crystal & symmetry & system & functional & mean atomic volume [Å³ per atom] & lab value \\
\hline
Ca2PdAl3 & R-3m & - & r²SCAN+SOC & 20 & - \\
orthorhombic TaGa₂AsO₈ & Cmmm, No. 65 & - & r²SCAN+D3(BJ)-ATM+SOC & 10 & - \\
InGa2AlAs4 & I-42m & - & WC & 24 & - \\
trigonal Sr₃SSe₂ & P-3m1, No. 164 & - & PBEsol+D3(BJ) & 28 & - \\
monoclinic Cu₃RbS₂ & C2/m, No. 12 & - & DFT (LDA) & 17 & - \\
rhombohedral GaHgPdBa & R3m, No. 160 & - & N12 & 26 & - \\
gray Se & - & - & rev-vdW-DF2 & 26 & volume 27.10 Å³/atom (diffraction) \\
orthorhombic Al₃BP₃Sb & Pmm2, No. 25 & - & r²SCAN+D3(BJ) & 20 & - \\
MoAl & Fd-3m & - & EAM (force field) & 17 & - \\
Ti4IrAg & P4/mmm & - & r²SCAN-L & 16 & - \\
AlB5N6 & P3m1 & at 2.5 GPa & GFN1-xTB (tight binding) & 7 & - \\
rhombohedral Ge₄As₇N & R3, No. 146 & - & vdW-DF2 & 24 & - \\